fluorite-type SrCl2 (Fm-3m): theory against experiment

### Formation energy
| source | value | notes |
|---|---|---|
| LDA | -2.757 eV/atom | calculated |
| LAK | -2.942 eV/atom | calculated |
| revTPSS | -2.588 eV/atom | calculated |
| PBE | -2.545 eV/atom | calculated |
| PET-OMAD-S+D3(BJ) (machine-learned potential) | -2.687 eV/atom | calculated |
| HSE06 | -2.678 eV/atom | calculated |
| r²SCAN | -2.853 eV/atom | calculated |
| RPA@r²SCAN | -2.856 eV/atom | calculated |
| HSEsol | -2.722 eV/atom | calculated |
| PBEsol | -2.577 eV/atom | calculated |
| PBE+D3 | -2.684 eV/atom | calculated |
| PBE0 | -2.696 eV/atom | calculated |
| rev-vdW-DF2 | -2.716 eV/atom | calculated |
| r²SCANh | -2.874 eV/atom | calculated |
| experiment | -828.9 kJ/mol, or -2.864 eV/atom | formation enthalpy, cubic, 298 K |
| experiment | -828.4 kJ/mol, or -2.862 eV/atom | formation enthalpy, 298 K |
| experiment | -829 kJ/mol, or -2.86 eV/atom | formation enthalpy, 298 K |

### Mean speed of sound
| source | value | notes |
|---|---|---|
| r²SCAN+rVV10 | 2.51 km/s | calculated |
| experiment | 2.52 km/s | 195 K, Debye average of orientation-averaged ultrasonic speeds |

### Electronic dielectric constant
| source | value | notes |
|---|---|---|
| LDA | 3.064 | calculated |
| r²SCAN+D3 | 2.79 | calculated |
| PBE+D3 | 2.93 | calculated |
| r²SCAN+D3(BJ) | 2.79 | calculated |
| B3LYP | 2.66 | calculated |
| r²SCAN | 2.77 | calculated |
| r²SCAN+D3(BJ)-ATM | 2.787 | calculated |
| PBE | 2.88 | calculated |
| revPBE | 2.78 | calculated |
| PBE0 | 2.7 | calculated |
| PBEsol | 3.017 | calculated |
| PBEsol+D3(BJ) | 2.967 | calculated |
| HSE06 | 2.72 | calculated |
| r²SCAN+rVV10 with independent particles and r²SCAN+rVV10's gap, on the r²SCAN+rVV10 structure | 3.03 | calculated |
| experiment | 2.72 | fluorite |
| experiment | 2.86 | single crystal, 300 K, from classical oscillator fit to measured reflectivity, far-infrared reflectivity |